ceria (cerium(IV) oxide) (Fm-3m, #225), (111) biaxial strain, ε = -2% by DFT-PBEsol -> volume 13 Å³ per atom [experiment: unstrained CeO2 (Fm-3m): volume 13.18 Å³/atom (298 K, diffraction)]
Ti2SeTe3 (P3m1, #156) by r2SCAN+rVV10 -> volume 27 Å³ per atom
lead zirconium tin oxide (Pb3ZrSn2O9) (P4/mmm, #123) by DFT-r2SCAN -> volume 14 Å³ per atom
GeSi2O6 (C222, #21), pressurized to 12 GPa by DFT-r2SCAN -> volume 13 Å³ per atom
lithium lanthanum titanium selenide (Li2La2Ti3Se10) (I4/mmm, #139), pressurized to 4 GPa by PET-MAD-S 1.6 (machine-learned potential) -> volume 21 Å³ per atom
tetragonal zirconium oxide, uniaxial [110] strain of +3.6% by MACE-MPA-0 (machine-learned potential) -> volume 12 Å³ per atom [experiment: unstrained ZrO2 (P42/nmc): volume 11.13 Å³/atom (diffraction)]
Co-Al compound CoAl5 (P4/mmm, #123) by EAM (force field) -> volume 16 Å³ per atom
hafnium tungsten oxide (HfWO2) (P-6, #174) by PET-OMat-S (machine-learned potential) -> volume 13 Å³ per atom
Pt10HgPbSi2 (Pmmm), -1.5% biaxial strain in the (100) plane by PET-OMat-S (machine-learned potential) -> volume 16 Å³ per atom
alpha-tellurium dioxide by DFT-r2SCAN -> volume 15 Å³ per atom [experiment: volume 14.70 Å³/atom (diffraction)]
K2AgSbBr6 (Fm-3m) by DFT-r2SCAN -> volume 34 Å³ per atom
Sr2TiRuO6 (I4/m), +0.8% biaxial strain in the (001) plane by MACE-MPA-0 (machine-learned potential) -> volume 13 Å³ per atom
SnGeSi2O8 (C2), -2.4% biaxial strain in the (100) plane by MACE-MPA-0 (machine-learned potential) -> volume 16 Å³ per atom
Pb2Sn4S3Se3 (P2/m, #10), (001) biaxial strain, ε = -0.8% by MACE-MPA-0 (machine-learned potential) -> volume 27 Å³ per atom
CuInO2 (R3m) by DFT-r2SCAN -> volume 14 Å³ per atom [experiment: CuInO2 (R-3m): volume 13.60 Å³/atom (diffraction)]
Sn3S2Se4 (C2/m, #12), C2/m ordering, 33% unlike pairs by PET-OMat-S+D3(BJ) (machine-learned potential) -> volume 25 Å³ per atom